Computed values

[PET-OMAD-S (machine-learned potential)] Zn2GeO4 in I-42d: average volume per atom = 12.1 A^3/atom; vs experimental value: Zn2GeO4 (R-3): volume = 13.41 Å³/atom (diffraction)
[rigid-ion Morse (force field)] ordered SrZr0.5Ti0.5O3 in P4mm (remark: doubtful): average volume per atom = 13.2 A^3/atom
[PET-OMat-S (machine-learned potential)] ordered Sc0.6Al0.4N in Immm: average volume per atom = 10.4 A^3/atom
[SevenNet-l3i5+D3(BJ) (machine-learned potential)] ordered Ti0.5Hf0.5O2 in Pmn21: average volume per atom = 18.8 A^3/atom
[PET-OMAD-S (machine-learned potential)] lead telluride (PbTe) in P63/mmc: average volume per atom = 34.0 A^3/atom; vs experimental value: PbTe (Fm-3m): volume = 29.18 Å³/atom (diffraction)
[DFT-PBE] Ba2NaAgCu2O4 in P-1: average volume per atom = 18.9 A^3/atom
[DFT-PBE] PbCdHgSn2S5 in I4mm (remark: doubtful: the cells may differ in a second way, such as a distortion that only some of them made, so their differences needn't come from the stated change): average volume per atom = 24.1 A^3/atom
[DFT (LDA)] La4Mn3Co5Ge4 in R3m: average volume per atom = 17.6 A^3/atom
[PBE+D3(BJ)] ordered In0.5Ga0.5S0.5Se0.5 in P3m1: average volume per atom = 25.3 A^3/atom
[PET-OMAD-S (machine-learned potential)] ordered InP0.6Sb0.4 in I-4m2: average volume per atom = 28.8 A^3/atom
[DFT (r2SCAN)] Cd3S2Se in C2/m: average volume per atom = 21.3 A^3/atom
[DFT-PBE] chernovite-(Y) (yttrium arsenate): average volume per atom = 13.5 A^3/atom; vs experimental value: volume = 12.40 Å³/atom (diffraction)
[PBE+D3] cadmium diphosphide (CdP2) in I4122: average volume per atom = 22.4 A^3/atom; vs experimental value: CdP2 (Pna21): volume = 23.07 Å³/atom (diffraction)
[DFT (r2SCAN)] Na3SI in Pm-3m: average volume per atom = 29.4 A^3/atom
[MACE-MPA-0 (machine-learned potential)] KCdSb in P4/nmm: average volume per atom = 33.2 A^3/atom
[DFT-PBE] ordered Na0.5Li0.5NbO3 in R3: average volume per atom = 11.8 A^3/atom
[r2SCAN+rVV10] SnSb2Te4 in R-3m: average volume per atom = 32.7 A^3/atom; vs experimental value: volume = 31.94 Å³/atom (diffraction)
[PET-OMat-S (machine-learned potential)] Zr2VZn3 in R-3m: average volume per atom = 17.0 A^3/atom
[DFT-PBEsol] Hf2CH in R-3m: average volume per atom = 12.0 A^3/atom
[SevenNet-0 (machine-learned potential)] TiNbRu2 in P4/mmm: average volume per atom = 15.4 A^3/atom
[DFT (LDA)] rocksalt lead sulfide in Fm-3m: average volume per atom = 24.9 A^3/atom; vs experimental value: volume = 26.06 Å³/atom (250 K, diffraction)
[MACE-MPA-0 (machine-learned potential)] Cu2SO5 in C2/m: average volume per atom = 12.5 A^3/atom; vs experimental value: volume = 11.94 Å³/atom (diffraction)
[DFT-PBEsol] ordered In0.25Ga0.75P0.75As0.25 in P1: average volume per atom = 22.0 A^3/atom
[DFT-PBE] MgCd2Co3O6 in Cm: average volume per atom = 13.4 A^3/atom
[PET-OMAD-S (machine-learned potential)] KNaCu2Mo2N4 in P-42m: average volume per atom = 15.5 A^3/atom
[PET-OMAD-S (machine-learned potential)] L12 TiPt3: average volume per atom = 14.8 A^3/atom; vs experimental value: volume = 14.80 Å³/atom (diffraction)
[PBE+D3] NaZnP in P4/nmm: average volume per atom = 18.3 A^3/atom
[MEAM (force field)] MgAl4 in C2/m: average volume per atom = 17.8 A^3/atom
[RPBE] ordered ZnSe0.5Te0.5 in P3m1: average volume per atom = 28.6 A^3/atom
[PET-OMat-S (machine-learned potential)] Sn4Hf3GeN8 in Pm: average volume per atom = 16.6 A^3/atom
[MEAM (force field)] bct Si in I4/mmm: average volume per atom = 20.8 A^3/atom; vs experimental value: Si (Fd-3m): volume = 20.02 Å³/atom (298 K, diffraction)
[PET-MAD-S 1.6+D3(BJ) (machine-learned potential)] WMo2S6 in Cm: average volume per atom = 17.8 A^3/atom